We ran DD-r2SCANH on tetragonal KN3 (I4/mcm, tetragonal) (under uniaxial strain of -3% in the [100] direction) and found that its calculated E_g^dir is 7.646 eV. We ran PBEsol on CsLi2Cl2I (P21/m) and found that its lowest zone-centre optic mode frequency (negative when imaginary) is 25.58 1/cm, its mean clamped-ion dielectric constant is 2.772 and its polarization-averaged long-wavelength refractive index is 1.665. When Ti2HfZn3 intermetallic (P4/mmm, tetragonal) is calculated with r2SCAN, the mean atomic volume is 16.0 Å³/atom. We ran DD-r2SCANH on ordered Mg0.75Zn0.25Se (Amm2, orthorhombic) (biaxial ε_∥ = -2%, (010) plane) and found that its calculated E_g is 4.09 eV. We ran PBEsol on CdZn7S6Se2 (P3m1) and found that its compression modulus is 72 GPa. We ran HSE06 on ordered Ga0.5Al0.5N (Cm, monoclinic) (under uniaxial strain of +0.75% in the [100] direction) and found that its calculated E_g is 4.24 eV. When BaCd2AuZn (I4mm) is calculated with r2SCAN+rVV10, the calculated E_g is 0.00 eV. When InAlB2P4 (Pmm2, orthorhombic) is calculated with r2SCAN (remark: without LO-TO splitting), the ω_max(Γ) is 657 1/cm. When MgHfIrGa intermetallic (F-43m, cubic) is calculated with PET-OMAD-S (machine-learned potential) (remark: without LO-TO splitting), the ω_max(Γ) is 296 1/cm. We ran PET-OMat-S (machine-learned potential) on Ca2Mg3Pd2 intermetallic (C2/m, monoclinic) (biaxial ε_∥ = +1%, (001) plane) and found that its lowest zone-centre optic mode frequency (negative when imaginary) is 72.55 1/cm. We ran r2SCAN+D3(BJ) on LaFClI (R3m, rhombohedral) (biaxial ε_∥ = -1.5%, (0001) plane) and found that its total energy per atom referenced to zero strain is 5.185 meV per atom and its average in-plane stress (tensile positive) is -2.047 GPa. When Cd2N2Se3S3 (P1) is calculated with HSE06+D3(BJ), the mean atomic volume is 18.7 Å³/atom. When Ru3Zn intermetallic (P-6m2, hexagonal) is calculated with PBEsol, the mean atomic volume is 13.4 Å³/atom. When Pb2CGe (P63mc) is calculated with HSE06, the compression modulus is 59 GPa. In the lab, PdSn2 (tetragonal, I41/acd) shows a Debye temperature of 172.2 K (calorimetric, low-temperature heat capacity). We ran r2SCAN on PdSn2 intermetallic (Fm-3m, cubic) and found that its stiffness matrix element C44 is 21.84 GPa, its Poisson's ratio from the Hill-averaged bulk and shear moduli is 0.384, its longitudinal sound speed in the polycrystalline material is 3.804 km/s, its isotropic aggregate V_S is 1.653 km/s and its θ_D from elastic constants is 196.2 K. When Ti6HfSiC4 (P-6m2) is calculated with vdW-DF2, the E_f is -0.72 eV per atom. We ran MACE-MPA-0 (machine-learned potential) on BaAg2SnS4 (I222) (-2.4% uniaxial strain along [010]) and found that its lowest zone-centre optic mode frequency (negative when imaginary) is 44.64 1/cm. We ran PBEsol on Al3N2P (P3m1) and found that its stiffness matrix element C33 is 259.9 GPa, its stiffness matrix element C44 is 57.53 GPa, its Poisson's ratio from the Hill-averaged bulk and shear moduli is 0.293, its H_V (empirical estimate) is 10.03 GPa, its longitudinal sound speed in the polycrystalline material is 8.805 km/s and its isotropic aggregate V_S is 4.766 km/s. When RbNa2SbO4 (I-42m, tetragonal) (under biaxial strain of +3% in the (001) plane, other dimensions fixed) is calculated with r2SCAN, the mean nearest-neighbour distance is 2.157 angstrom, the shortest Rb–X distance (X in the first shell) is 2.975 angstrom and the maximum distance from Rb to its first-shell neighbors is 3.165 angstrom. When Pd2SiGeS8 (P-1, triclinic) is calculated with r2SCAN+rVV10 (remark: doubtful), the electron band mass is 0.55 m0. When Cd (P63/mmc) at ambient pressure is measured, the band gap is 0 eV (a metal, no gap). We ran HSE06 on hcp Cd (P63/mmc, hexagonal) (at 6 GPa) and found that its calculated E_g is 0.00 eV. When In2AlNAs2 (I-4m2, tetragonal) (biaxial ε_∥ = +0.5%, (001) plane) is calculated with PBEsol (remark: without LO-TO splitting), the ω_max(Γ) is 414 1/cm. When AuCu2AsTe4 (I-42m) is calculated with PET-OMat-S (machine-learned potential) (remark: without LO-TO splitting), the ω_max(Γ) is 178 1/cm. When SiCl4 (C2/c, monoclinic) (at 3 GPa) is calculated with HSE06+D3(BJ), the calculated E_g^dir is 7.309 eV. We ran HSE06 on yttrium niobium selenide (YNbSe4) (C2/c, monoclinic) (biaxial ε_∥ = +2%, (010) plane) and found that its calculated E_g^dir is 0.678 eV, its total energy per atom referenced to zero strain is 7.706 meV per atom and its average in-plane stress (tensile positive) is 2.450 GPa. We ran r2SCAN+rVV10 on Pt3S2Se2Te2 (P3m1, trigonal) and found that its density of electronic states g(E) within roughly 0.2 eV on either side of the Fermi level is 0.351 states/eV per atom. When Al2PAs (P3m1) (+1.5% uniaxial strain along [0001]) is calculated with LDA, the total energy per atom referenced to zero strain is 2.162 meV per atom and the uniaxial tensile stress (negative in compression) is 2.207 GPa. When Sr2Pt2Sn intermetallic (Immm, orthorhombic) is calculated with rev-vdW-DF2, the density of electronic states g(E) within roughly 0.2 eV on either side of the Fermi level is 0.562 states/eV per atom. When KMgPCl6 (P312, trigonal) (biaxial ε_∥ = +2.4%, (10-10) plane) is calculated with r2SCAN+D4, the mean clamped-ion dielectric constant is 3.018 and the polarization-averaged long-wavelength refractive index is 1.737. When TiMnRhGe (F-43m) (+1.6% biaxial strain in the (001) plane, other dimensions held) is calculated with HSE06, the mean nearest-neighbour distance is 2.594 angstrom, the shortest Ge–X distance (X in the first shell) is 2.594 angstrom and the maximum distance from Ge to its first-shell neighbors is 2.594 angstrom. We ran optB88-vdW on Ca4Cu4As2BiSb (Imm2, orthorhombic) and found that its density of electronic states g(E) within roughly 0.4 eV on either side of the Fermi level is 0.166 states/eV per atom. We ran PBEsol on In3Ga3Sb5P (Cm, monoclinic) and found that its mean atomic volume is 29.8 Å³/atom.